Q: What does HISS+SOC give for the (100) surface of La2WO6 (Pmn21) (11.0 Å film)?
A: The ionization energy is 8.61 eV.

Q: What does HSE06 give for SSnTe (Imma, orthorhombic)?
A: The N(E) within ~0.4 eV of EF is 0.180 states/eV per atom.

Q: What does MS-B86bl give for Os2Si2Yb (I4/mmm, tetragonal)?
A: The N(E) within ~0.4 eV of EF is 0.449 states/eV per atom.

Q: What does HSE06 give for LaSe2 (P21/c)?
A: The calculated bandgap energy is 0.78 eV.
When LaSe2 (P21/c) is measured, the band gap is 1.06 eV (film, optical transmission).

Q: What does PBEsol give for the (11-20) surface of NaLuPo2 (R-3m) (4.4 Å film)?
A: The EA is 3.41 eV.

Task: estimate the MACE-MPA-0 (machine-learned potential) result for MoO8Sr4W (Cmmm, orthorhombic) (remark: doubtful: the cell and its end members may not have kept one structure).
Answer: formation energy referenced to the I4/mmm phases of Sr2MoO4 and Sr2WO4 -35.07 meV atom⁻¹

Task: estimate the HSE06 result for a Pt-for-Cu substitution (PtCu) in CsCu3O2 (P-3m1, trigonal) (with 16.7% platinum) (remark: doubtful: a missing or small moment may come from starting with too little spin, or none).
Answer: calculated maximum gap around the Fermi energy 1.492 eV and calculated energy gap between occupied and unoccupied states 0.000 eV

Task: estimate the HSE06 result for the (11-20) surface of Ti4SnPN2 (P-6m2) (6.2 Å film).
Answer: work function φ 3.77 eV

Task: estimate the vdW-DF-C09 result for the Ge2LaPt2Sc(10-10) surface (P-3m1, trigonal) (11.3 Å slab).
Answer: work function φ 4.61 eV

Task: estimate the r2SCAN+D3(BJ) result for Cu2GeO6Si (Pmm2, orthorhombic).
Answer: mean atomic volume 11.6 Å3/atom

Task: estimate the PBEsol result for the (100) surface of RbMgAgTe2 (I-4m2) (13.4 Å film) (remark: doubtful: the cells may differ in a second way, such as a distortion that only some of them made, so their differences needn't come from the stated change).
Answer: surface energy per unit area 0.35 J m⁻²

Task: estimate the r²SCAN result for Cd substituting for In (site 1 of 5) in In5Ga2P6As (Cm) (10% Cd).
Answer: a 13.55 Å, b 4.081 Å, unit cell dimension c 12.43 Å, average bond length at the dopant site (4 nearest neighbors) 2.569 Å and ΔV_atom/V_atom -0.262 %

Q: What does PBEsol give for Au2InSr (P63/mmc, hexagonal)?
A: The formation energy from the elements is -0.57 eV/atom.

Task: estimate the r²SCAN result for Nb substituting for Ti (next to 6 Ge) in Ti3SiGe2 (P63/mmc) (1 in 18).
Answer: a 3.581 Å, unit cell dimension c 18.63 Å, average bond length at the dopant site (6 nearest neighbors) 2.611 Å and ΔV_atom/V_atom 0.277 %

Q: What does PBEsol give for CaPd2PAs (I4mm)?
A: The formation energy from the elements is -0.84 eV/atom.

Q: What does PBEsol give for Ba3Hf3AsP5 (Cm)?
A: The N(E) within ~0.4 eV of EF is 0.224 states/eV per atom, the Hill-averaged shear modulus GH is 44.51 GPa, the aggregate Young's modulus Y (VRH) is 111.8 GPa, the highest Γ-point phonon frequency of the simulation cell is 309.8 cm⁻¹, the formation energy referenced to the R-3m phases of BaHfAs2 and BaHfP2 is 1.397 meV atom⁻¹ and the polycrystalline Poisson's ratio ν (Hill average) is 0.256.

Task: estimate the r²SCAN result for a neutral Se antisite on the Pt site (SePt) in PtSeTe (P21/m, monoclinic) (simulation box of 24 atoms).
Answer: N(E) within ~0.4 eV of EF 0.307 states/eV per atom

Task: estimate the r2SCAN+rVV10 result for Cd4S5Te3Zn4 (P3m1, trigonal).
Answer: calculated energy gap between occupied and unoccupied states 0.157 eV

Q: What does r²SCAN give for the Ga3RhSc4(110) surface (P4/mmm, tetragonal) (7.0 Å slab)?
A: The N(E) within ~0.2 eV of EF is 0.869 states/eV per atom.

Task: estimate the BLYP result for a P-for-Se substitution (PSe) in CS2SeY4 (P2/m, monoclinic) (with 25% phosphorus).
Answer: N(E) within ~0.4 eV of EF 0.288 states/eV per atom

Q: What does r2SCAN+D3(BJ)-ATM give for a Sn-for-Ge substitution (SnGe) in GeLi2S4Zn (Pc, monoclinic) (1 out of 4)?
A: The substitution energy E_sub is -0.04 eV.

Q: What does HSE06 give for a Na-for-Cd substitution (NaCd) in AgAlCdTe3 (Cm, monoclinic) (1 out of 6)?
A: The calculated maximum gap around the Fermi energy is 1.275 eV and the calculated energy gap between occupied and unoccupied states is 0.000 eV.

Q: What does r²SCAN give for B2Eu3O6 (R-3c, rhombohedral)?
A: The calculated maximum gap around the Fermi energy is 0.645 eV and the calculated energy gap between occupied and unoccupied states is 0.645 eV.

Q: What does HISS+SOC give for the CoIrTa(10-10) surface (P63/mmc, hexagonal) (14.6 Å slab)?
A: The work function φ is 3.49 eV.

Task: estimate the HSE06 result for a (010)-oriented slab of Ba3Bi4In2 (around 7 Å in thickness, indices relative to the ordered structure's axes, outermost In exchanged for Al).
Answer: ionization energy 3.27 eV

Q: What does PET-OMat-S (machine-learned potential) give for TiPtCuAl (F-43m) (remark: without LO-TO splitting)?
A: The highest phonon wavenumber at q = 0 (without LO–TO splitting) is 274 cm⁻¹.

Task: estimate the HSE06 result for SnLaBiPbO6 (R3) (remark: doubtful: it includes the strain energy of another functional's geometry).
Answer: formation energy referenced to the R3 phases of SnBi2PbO6 and SnLa2PbO6 20.82 meV atom⁻¹

Q: What does r2SCAN+D3(BJ) give for Cd3HgSe8Sn4 (R3m, rhombohedral)?
A: The electron effective mass is 0.66 mₑ.

Task: estimate the r²SCAN result for the neutral Cd vacancy (VCd) (site 2 of 4) in Cd4Hg3MgS8 (P3m1, trigonal) (48-site supercell, all Δμ = 0 relative to the elemental phases).
Answer: E_f 4.36 eV

Task: estimate the HSE06 result for the AuBaMg2(001) surface (Cmcm, orthorhombic) (16.8 Å slab).
Answer: calculated bandgap energy 0.00 eV

Task: estimate the SOGGA result for K2NaBP2 (C2/m).
Answer: mean atomic volume 26.2 Å3/atom
In the lab, K2NaBP2 (C2/m) shows a volume of 27.16 Å³/atom (diffraction).

Task: estimate the MS-B86bl result for the Co3FeGe(001) surface (Cmcm, orthorhombic) (4.0 Å slab) (remark: doubtful).
Answer: degree of spin polarisation around EF -32.17 %